First-principles data

TaMnSe5 (P2_1/m), ε_[010] = +1.5%, uniaxial by HSE12s (remark: not the ground state) => max. atomic spin moment m_s 4.272 μB
Cr4WC4N (R-3m) by rSCAN => calculated energy band gap 0.00 eV
LaCuGe (P6_3/mmc) by PBEsol => volumetric mass density 7.175 g cm⁻³, avg. NN distance r_NN 2.709 angstrom, cell length a 4.280 angstrom, lattice parameter c 8.025 angstrom, mean distance d_avg of the 14 nearest atoms from the La site 3.302 angstrom
CuZn (Pmmn) by SevenNet-l3i5 (machine-learned potential) => G_H 20.23 GPa, isotropic Young's modulus in the Voigt–Reuss–Hill (VRH) scheme 57.24 GPa, polycrystalline Poisson's ratio ν (Hill average) 0.415, polycrystalline longitudinal sound velocity 4.123 km/s, transverse sound velocity v_t of the polycrystalline aggregate 1.572 km/s, Debye temperature from elastic constants 225.3 K [measured: CuZn (Pm-3m): shear modulus = 36.9 GPa (298 K, Hill average of single-crystal elastic constants, ultrasonic), Poisson's ratio = 0.356 (298 K, adiabatic, Hill average of single-crystal elastic constants, ultrasonic); CuZn (bcc): Young's modulus = 98.067 GPa (polycrystal); CuZn (Pm-3m): Debye temperature = 291 K (calorimetric, specific heat below 4.2 K)]
AgPS2 (P4mm) by PBEsol+D3(BJ) => frequency of the lowest Γ-point optical mode (negative values denote imaginary frequencies) -193.6 1/cm
CsAg2TlSe2 (P-3m1) by PBEsol => G_H 16.19 GPa, isotropic Young's modulus in the Voigt–Reuss–Hill (VRH) scheme 42.38 GPa, elastic modulus C11 76.13 GPa, elastic modulus C12 42.00 GPa, elastic modulus C13 21.84 GPa, elastic modulus C33 39.10 GPa
InGa2Sb3As6 (P3m1) by AM05 => density of electronic states g(E) within roughly 0.4 eV on either side of the Fermi level 0.316 states/eV per atom
Cr2Pd3Pt3 (Fmmm), spin polarization neglected by N12 (remark: doubtful: it includes the strain energy of another functional's geometry) => energy relative to the FM-initialized state 627.8 meV per Cr atom
C2H6Zn (P21/c), at 2 GPa by rVV10 => effective mass of electrons 0.77 m_e
PtFe2Ni5 (Cmmm) by PET-OMat-S (machine-learned potential) => formation energy per atom -0.10 eV/atom
Ba4La4Sb3As (Amm2) by PBEsol => volume 35.4 Å3/atom
MgHgTe2 (Fdd2) by HSE06 => cell length a 9.189 angstrom, lattice constant b 9.189 angstrom, lattice parameter c 13.08 angstrom, volumetric mass density 5.776 g cm⁻³, avg. NN distance r_NN 2.807 angstrom
CsCrTe2 (R3m), 0.5 GPa by LDA => volume 29.3 Å3/atom
KRhSe2 (R-3m) by HSE06 => cell length a 3.828 angstrom, lattice parameter c 21.50 angstrom, volumetric mass density 5.475 g cm⁻³, avg. NN distance r_NN 2.700 angstrom, minimum first-shell distance around Se 2.518 angstrom, distance from selenium to the furthest atom in its first coordination sphere 2.518 angstrom
Cs2InH5 (P4/mmm), ε_[110] = +1%, uniaxial by HSE06 => volume 22.4 Å3/atom
Hf3TiC2S2 (P-3m1), (0001)-plane biaxial strain: +2.4% by TPSS (remark: doubtful: the average over energy may be far from the value at the Fermi level itself, and can even change the other way) => density of electronic states g(E) within roughly 0.4 eV on either side of the Fermi level 0.245 states/eV per atom
VS3 (Cmcm) by r2SCAN+D3(BJ) (remark: not the ground state; doubtful) => avg. NN distance r_NN 2.191 angstrom
Cu4Zn2SiGeS8 (C2), ε_[010] = +3%, uniaxial by HSE06 => cell length a 7.446 angstrom, lattice constant b 10.77 angstrom, lattice parameter c 7.452 angstrom, volumetric mass density 4.123 g cm⁻³, avg. NN distance r_NN 2.241 angstrom, minimum first-shell distance around S 2.149 angstrom
Ga5N2P2Sb (I-4m2) by r2SCAN (remark: doubtful: a label or description may not fit the structure that was computed) => average distance from the Ga site to its first coordination shell 2.189 angstrom
PbSiGe2 (Amm2), ε_[100] = +0.8%, uniaxial by r2SCAN => cell length a 4.177 angstrom, lattice constant b 8.406 angstrom, lattice parameter c 11.94 angstrom, volumetric mass density 6.028 g cm⁻³, avg. NN distance r_NN 2.493 angstrom, minimum first-shell distance around Si 2.403 angstrom
Pb3Cd2Se5 (R-3m), ε_[11-20] = -1%, uniaxial by HSE06 => volume 26.5 Å3/atom
Rb2K2ZnP2 (R-3m), uniaxial strain ∥ [1-100]: +3.6%, transverse dimensions constant by LDA => strain-induced change in total energy 4.876 meV atom⁻¹, uniaxial stress (tension positive) 1.224 GPa
OsO2F4 (P6_1), (0001)-plane biaxial strain: +1.5% by HSE06+D3(BJ) => effective mass of electrons 4.67 m_e
ZnFe3S4 (P-43m) by MACE-MPA-0 (machine-learned potential) (remark: not the ground state) => G_H 12.15 GPa, isotropic Young's modulus in the Voigt–Reuss–Hill (VRH) scheme 32.93 GPa, elastic modulus C11 66.47 GPa, elastic modulus C12 23.79 GPa, elastic modulus C44 8.17 GPa, polycrystalline Poisson's ratio ν (Hill average) 0.356
Nb4VC4 (I4/m) by MACE-MPA-0 (machine-learned potential) => compression modulus 227 GPa
C6H8Al2O4 (P-1) by LDA => calculated energy band gap 2.78 eV
Ti2MoSn (P4_2/mmc) by PET-OMat-S (machine-learned potential) => volume 17.3 Å3/atom
Cr5Cu (P4/mmm) by BEEF-vdW => frequency of the lowest Γ-point optical mode (negative values denote imaginary frequencies) 97.72 1/cm
CsAgPtF6 (P312) by r2SCAN => G_H 4.85 GPa, isotropic Young's modulus in the Voigt–Reuss–Hill (VRH) scheme 13.63 GPa, elastic modulus C11 38.94 GPa, elastic modulus C12 33.16 GPa, elastic modulus C13 17.56 GPa
LaYCN2O2 (P3m1) by r2SCAN => calculated energy band gap 4.27 eV
La4Rh4InPb (C2/m) by r2SCAN => volumetric mass density 9.003 g cm⁻³, avg. NN distance r_NN 2.798 angstrom, cell length a 9.588 angstrom, lattice constant b 6.067 angstrom, lattice parameter c 8.177 angstrom, lattice angle β of the conventional cell 90.64 deg
B20 RuGe, ε_[001] = +0.75%, uniaxial by LDA => volume 14.0 Å3/atom